Calculated properties

Within rSCAN, tetragonal WMo$_{3}$ (P4/nmm, No. 129) is found to have a calculated energy gap of 0.0 eV.
Within DD-RSH-CAM, spinel CdRh$_{2}$O$_{4}$ is found to have a calculated direct band gap of 3.631 eV.
Within GGA-PBEsol, monoclinic Na4H4TeSSe2 (Cm) is found to have a harmonic average of the effective mass of holes over crystal directions of 1.087 mₑ.
Within LDA+SOC, rhombohedral MnZnSe$_{2}$ (R-3m, No. 166) (remark: not the ground state) is found to have a magnetization M of 1.1 Bohr magnetons per atom.
monoclinic Ca$_{2}$Al$_{3}$SnGe$_{4}$ (Cm, No. 8) was studied in PET-MAD-S 1.6 (machine-learned potential), where its θ$_{D}$ from the mean sound velocity equals 298.2 K.
Within GW (G0W0 from r²SCAN), tetragonal MgAl$_{2}$Se$_{4}$ (I-4, No. 82) is found to have a calculated energy gap of 4.4 eV.
rhombohedral InB$_{3}$P$_{3}$Sb (R3m, No. 160) was studied in vdW-DF-cx, where its electronic DOS in a window of about ±0.2 eV centered on the Fermi energy equals 0.147 states/eV per atom.
cubic Ta$_{2}$CrFe (Fm-3m, No. 225) ((001)-plane biaxial strain: +1%) was studied in PET-OMat-S (machine-learned potential), where its strain energy E$_{s}$ equals 3.801 meV atom⁻¹ and its mean in-plane normal stress in the tension-positive convention equals 4.146 GPa.
Within r²SCAN, cubic TiAg$_{2}$Al (Fm-3m, No. 225) is found to have a volume of 16 Å3/atom.
Within DD-r²SCANH, rhombohedral MgCdO$_{2}$ (R3m, No. 160) is found to have a calculated direct band gap of 2.770 eV.
Within HSE06, monoclinic GaScN$_{2}$ (C2/m, No. 12) is found to have a volume of 10 Å3/atom.
orthorhombic MgCuAl (Imma, No. 74) was studied in EAM (force field), where its VRH shear modulus G equals 25.19 GPa, its polycrystalline Young's modulus (Hill) equals 68.72 GPa, its ν$_{VRH}$ equals 0.364, its longitudinal acoustic velocity (polycrystalline average) equals 5.573 km s⁻¹, its transverse acoustic velocity v$_{T}$ in polycrystalline form equals 2.579 km s⁻¹ and its θ$_{D}$ from the mean sound velocity equals 337.8 K.
Ca2Zn3O5 (R3m) was studied in GGA-PBEsol (remark: without LO-TO splitting), where its highest-frequency Γ mode without LO–TO splitting equals 611 cm⁻¹.
Within HSE06, tetragonal GeS$_{2}$ (I-42d, No. 122) is found to have a calculated energy gap of 3.7 eV. Measurements on GeS2 (amorphous) find an optical gap of 3.2 eV (298 K, approximate).
2H-MoTe$_{2}$ was studied in rVV10, where its lowest zone-centre optic mode frequency (negative when imaginary) equals 22.86 cm⁻¹, its average lattice thermal conductivity at 300 K equals 13.94 W/(m K), its lattice contribution to the thermal conductivity normal to the c axis at 300 K equals 19.76 W/(m K) and its orientation-averaged phonon thermal conductivity at 300 K for isotopically pure material equals 14.81 W/(m K). Measurements on MoTe2 (P63/mmc) find a thermal conductivity of 2.5 W/(m K) (single crystal, along c, 300 K, TDTR) and a thermal conductivity of 19 W/(m K) (single crystal, in the basal plane, 300 K, beam-offset TDTR).
orthorhombic Sc$_{3}$SeO$_{2}$ (Immm, No. 71) was studied in MACE-MPA-0 (machine-learned potential), where its volume equals 14 Å3/atom.
ZnTa2O6 (P42/mnm) (-1.5% uniaxial strain along [001]) was studied in DD-r²SCANH, where its calculated direct band gap equals 5.052 eV. When unstrained ZnTa2O6 (Pbcn) is measured, the band gap is 4.36 eV.
Within ωB97X, SnSi3 (Pmn21) is found to have a calculated direct band gap of 4.975 eV.
Within GW (G0W0 from HSE06), orthorhombic GaAlN$_{2}$ (Pmmn, No. 59) is found to have a calculated direct band gap of 4.265 eV.
Within r²SCAN+D3(BJ), rhombohedral ZnS$_{2}$C$_{2}$O$_{6}$F$_{6}$ (R-3, No. 148) is found to have a calculated energy gap of 6.7 eV.
monoclinic B$_{3}$PAsSb (Cm, No. 8) ([100] axis strained uniaxially by -0.8%) was studied in DD-RSH-CAM, where its calculated energy gap equals 1.3 eV.
Within HSE06, hexagonal Hf$_{2}$NSe (P6$_{3}$/mmc, No. 194) (remark: doubtful: it includes the strain energy of another functional's geometry) is found to have a heat of formation of -1.4 eV/atom.
trigonal GeSi$_{4}$C$_{5}$ (P3m1, No. 156) was studied in GFN1-xTB (tight binding), where its electron band mass equals 0.70 mₑ.
Within r²SCAN, In3BAsSb3 (R3m) is found to have a heat of formation of 0.1 eV/atom.
Within r²SCAN, GaAlP2 (P3m1) (+1% uniaxial strain along [11-20]) is found to have a strain energy E$_{s}$ of 0.873 meV atom⁻¹ and a uniaxial stress σ (positive in tension) of 1.417 GPa.
8H-SiC (P6$_{3}$mc, No. 186) was studied in r²SCAN, where its lowest zone-centre optic mode frequency (negative when imaginary) equals 114.9 cm⁻¹, its mean clamped-ion dielectric constant equals 6.592, its mean long-wavelength refractive index equals 2.567 and its signed birefringence (n$_{ε}$ − n$_{ω}$) equals 0.031. When SiC (8-layer polytype, P63mc) is measured, the size of the birefringence is 0.0377 (doped, at 584 nm, interference fringes in a prism). When SiC (moissanite, P63mc) is measured, the refractive index is 2.69 (single crystal). When SiC (phase not stated) is measured, the electronic permittivity is 6.52 (300 K).
rhombohedral Hg$_{2}$Zn$_{3}$S$_{3}$Se$_{2}$ (R3m, No. 160) was studied in r²SCAN, where its harmonic average of the effective mass of holes over crystal directions equals 0.255 mₑ.
Rb2Sc2F4Br3Cl (I4mm) was studied in HSE06, where its calculated energy gap equals 5.2 eV.
cubic LiAgTe (F-43m, No. 216) was studied in HSEsol, where its volume equals 23 Å3/atom.
Within GGA-PBEsol, NaRb2TlF6 (R-3) (-0.75% biaxial strain in the (0001) plane) is found to have a calculated direct band gap of 3.745 eV.
CdGeBr4 (C2/m) was studied in rVV10, where its volume equals 30 Å3/atom.
Within rev-vdW-DF2, monoclinic CsRb$_{3}$I$_{8}$ (Cm, No. 8) (remark: doubtful: it includes the strain energy of another functional's geometry) is found to have a heat of formation of -1.3 eV/atom.